{"formula": "Nb2Co2Ga", "sg": "P4/mbm, No. 127", "xc": "DFT (r2SCAN)", "crystallographic density D_x [g/cm³]": 8.756, "mean nearest-neighbour (NN) spacing [Å]": 2.484, "unit-cell parameter a [Å]": 6.777, "cell length c [Å]": 3.083, "average distance from Ga to its 14 nearest neighbors [Å]": 2.882}
{"formula": "BaSrMg4Cu2In2", "sg": "P4mm, No. 99", "case": "(2+2) SL", "xc": "DFT-PBEsol", "crystallographic density D_x [g/cm³]": 4.463, "mean nearest-neighbour (NN) spacing [Å]": 2.848, "unit-cell parameter a [Å]": 4.549, "cell length c [Å]": 24.42, "average distance from Ba to its 16 nearest neighbors [Å]": 3.674, "average distance from Sr to its 16 nearest neighbors [Å]": 3.613}
{"formula": "Sc2IrNi", "sg": "Fm-3m, No. 225", "xc": "DFT-PBEsol", "crystallographic density D_x [g/cm³]": 8.951, "mean nearest-neighbour (NN) spacing [Å]": 2.738, "unit-cell parameter a [Å]": 6.324, "average distance from Ni to its 8 nearest neighbors [Å]": 2.738}
{"formula": "MnVFeSi", "sg": "F-43m, No. 216", "case": "(1+1) SL", "xc": "DFT-PBEsol", "remark": "not the ground state", "crystallographic density D_x [g/cm³]": 6.868, "mean nearest-neighbour (NN) spacing [Å]": 2.461, "unit-cell parameter a [Å]": 5.683, "average distance from Mn to its 8 nearest neighbors [Å]": 2.461, "average distance from Fe to its 8 nearest neighbors [Å]": 2.461}
{"formula": "tetragonal LaC2", "sg": "I4/mmm", "xc": "DFT-PBEsol", "crystallographic density D_x [g/cm³]": 5.476, "mean nearest-neighbour (NN) spacing [Å]": 1.736, "unit-cell parameter a [Å]": 3.890, "cell length c [Å]": 6.529, "average distance from La to its 10 nearest neighbors [Å]": 2.784, "measured": "density 5.29 g/cm³ (tetragonal, 298 K), a = 3.94, c = 6.572 Å (body-centred tetragonal)"}
{"formula": "MgCdSe2", "sg": "P4/mmm, No. 123", "xc": "DFT (r2SCAN)", "crystallographic density D_x [g/cm³]": 5.582, "mean nearest-neighbour (NN) spacing [Å]": 2.797, "unit-cell parameter a [Å]": 3.956, "cell length c [Å]": 5.601, "average distance from Se to its 6 nearest neighbors [Å]": 2.798}
{"formula": "Sb3TeS", "sg": "P2/m, No. 10", "case": "(1+1) SL", "xc": "DFT (r2SCAN)", "crystallographic density D_x [g/cm³]": 5.855, "mean nearest-neighbour (NN) spacing [Å]": 2.848, "unit-cell parameter a [Å]": 7.163, "b [Å]": 4.103, "cell length c [Å]": 10.55, "angle β between the conventional lattice vectors a and c [deg]": 106.2}
{"formula": "BaSrMg2P2H2", "sg": "P3m1", "case": "1 + 1 superlattice", "xc": "hybrid DFT (HSE06)", "crystallographic density D_x [g/cm³]": 3.502, "mean nearest-neighbour (NN) spacing [Å]": 2.245, "unit-cell parameter a [Å]": 4.353, "cell length c [Å]": 9.755, "average distance from Ba to its 3 nearest neighbors [Å]": 2.552, "average distance from Sr to its 3 nearest neighbors [Å]": 2.529}
{"formula": "MAX-phase Ti2GaN", "xc": "DFT (r2SCAN)", "crystallographic density D_x [g/cm³]": 5.761, "mean nearest-neighbour (NN) spacing [Å]": 2.255, "unit-cell parameter a [Å]": 3.002, "cell length c [Å]": 13.26, "average distance from Ga to its 12 nearest neighbors [Å]": 2.885, "measured": "density 5.75 g/cm³ (theoretical density from lattice parameters), a = 3.003 Å (hexagonal)"}
{"formula": "FeRuAl2", "sg": "P4/mmm, No. 123", "xc": "DFT-PBEsol", "crystallographic density D_x [g/cm³]": 6.986, "mean nearest-neighbour (NN) spacing [Å]": 2.534, "unit-cell parameter a [Å]": 4.127, "cell length c [Å]": 2.943, "average distance from Al to its 8 nearest neighbors [Å]": 2.534}
{"formula": "Re2AlGaSi2", "sg": "P4mm, No. 99", "case": "(1+1) SL", "xc": "DFT (r2SCAN)", "crystallographic density D_x [g/cm³]": 10.74, "mean nearest-neighbour (NN) spacing [Å]": 2.568, "unit-cell parameter a [Å]": 3.182, "cell length c [Å]": 8.022, "average distance from Ga to its 14 nearest neighbors [Å]": 2.825, "average distance from Al to its 14 nearest neighbors [Å]": 2.821}
{"formula": "ZnIn2GeP4", "sg": "I-42m", "xc": "hybrid DFT (HSE06)", "crystallographic density D_x [g/cm³]": 4.467, "mean nearest-neighbour (NN) spacing [Å]": 2.403, "unit-cell parameter a [Å]": 5.683, "cell length c [Å]": 11.31, "average distance from P to its 4 nearest neighbors [Å]": 2.460}
{"formula": "MnRuAs2P2", "sg": "P2/m, No. 10", "case": "(1+1) SL", "xc": "DFT (r2SCAN)", "remark": "doubtful", "crystallographic density D_x [g/cm³]": 6.684, "unit-cell parameter a [Å]": 5.223, "b [Å]": 2.903, "cell length c [Å]": 6.027, "average distance from As to its 4 nearest neighbors [Å]": 2.399}
{"formula": "NbCoSi", "sg": "Pnma", "xc": "DFT (r2SCAN)", "crystallographic density D_x [g/cm³]": 7.559, "mean nearest-neighbour (NN) spacing [Å]": 2.388, "unit-cell parameter a [Å]": 6.213, "b [Å]": 3.637, "cell length c [Å]": 6.996, "average distance from Si to its 9 nearest neighbors [Å]": 2.485}
{"formula": "tetragonal bismuth oxybromide", "xc": "rev-vdW-DF2", "crystallographic density D_x [g/cm³]": 7.965, "mean nearest-neighbour (NN) spacing [Å]": 2.625, "unit-cell parameter a [Å]": 3.945, "cell length c [Å]": 8.170, "average distance from Bi to its 4 nearest neighbors [Å]": 2.341, "measured": "density 8.1 g/cm³, a = 3.925 Å (powder)"}
{"formula": "Ta2Nb2Mn3Fe", "sg": "Pmm2, No. 25", "case": "(4+4) SL", "xc": "DFT-PBEsol", "crystallographic density D_x [g/cm³]": 11.52, "mean nearest-neighbour (NN) spacing [Å]": 2.611, "unit-cell parameter a [Å]": 3.028, "b [Å]": 4.280, "cell length c [Å]": 17.08, "average distance from Nb to its 8 nearest neighbors [Å]": 2.621}
{"formula": "HfLi2AgAuHg", "sg": "Pm, No. 6", "case": "(1+1) SL", "xc": "DFT (r2SCAN)", "crystallographic density D_x [g/cm³]": 10.76, "mean nearest-neighbour (NN) spacing [Å]": 2.744, "unit-cell parameter a [Å]": 7.045, "b [Å]": 3.291, "cell length c [Å]": 9.804, "angle β between the conventional lattice vectors a and c [deg]": 108.6}
{"formula": "wurtzite magnesium sulfide", "xc": "hybrid DFT (HSE06)", "crystallographic density D_x [g/cm³]": 2.063, "mean nearest-neighbour (NN) spacing [Å]": 2.450, "unit-cell parameter a [Å]": 4.031, "cell length c [Å]": 6.450, "average distance from Mg to its 4 nearest neighbors [Å]": 2.452, "measured": "MgS (cubic, Fm-3m): density 2.68 g/cm³ (298 K)"}
{"formula": "Pt4CoNi", "sg": "P4/nmm, No. 129", "case": "(2+2) SL", "xc": "DFT-PBEsol", "crystallographic density D_x [g/cm³]": 18.27, "mean nearest-neighbour (NN) spacing [Å]": 2.595, "unit-cell parameter a [Å]": 2.704, "cell length c [Å]": 22.33, "average distance from Ni to its 12 nearest neighbors [Å]": 2.628, "average distance from Co to its 12 nearest neighbors [Å]": 2.634}
{"formula": "CsKCAs2", "sg": "C2/m", "case": "2 + 2 superlattice", "xc": "hybrid DFT (HSE06)", "crystallographic density D_x [g/cm³]": 2.961, "mean nearest-neighbour (NN) spacing [Å]": 2.334, "unit-cell parameter a [Å]": 7.491, "b [Å]": 7.325, "cell length c [Å]": 14.06, "angle β between the conventional lattice vectors a and c [deg]": 103.9}
{"formula": "NbAs2", "sg": "C2/m", "xc": "DFT (r2SCAN)", "crystallographic density D_x [g/cm³]": 7.387, "mean nearest-neighbour (NN) spacing [Å]": 2.608, "unit-cell parameter a [Å]": 9.370, "b [Å]": 3.416, "cell length c [Å]": 7.835, "angle β between the conventional lattice vectors a and c [deg]": 119.5, "measured": "density 7.41 g/cm³ (monoclinic), a = 9.356, c = 7.797 Å (monoclinic C12/m1, powder XRD, on the paper's own axes)"}
{"formula": "Nb3V3Ru2", "sg": "Amm2", "case": "1 + 1 superlattice", "xc": "DFT (r2SCAN)", "crystallographic density D_x [g/cm³]": 8.739, "mean nearest-neighbour (NN) spacing [Å]": 2.680, "unit-cell parameter a [Å]": 4.369, "b [Å]": 6.259, "cell length c [Å]": 8.805, "average distance from Nb to its 8 nearest neighbors [Å]": 2.695}
{"formula": "CuAuNiSn2", "sg": "P3m1, No. 156", "xc": "DFT (r2SCAN)", "crystallographic density D_x [g/cm³]": 10.51, "mean nearest-neighbour (NN) spacing [Å]": 2.631, "unit-cell parameter a [Å]": 4.334, "cell length c [Å]": 5.407, "average distance from Cu to its 11 nearest neighbors [Å]": 2.751}
{"formula": "MgSnSe2", "sg": "P4/nmm, No. 129", "case": "(4+4) SL", "xc": "DFT-PBEsol", "crystallographic density D_x [g/cm³]": 5.284, "mean nearest-neighbour (NN) spacing [Å]": 2.745, "unit-cell parameter a [Å]": 4.085, "cell length c [Å]": 22.67, "average distance from Sn to its 6 nearest neighbors [Å]": 2.927, "average distance from Mg to its 6 nearest neighbors [Å]": 2.815}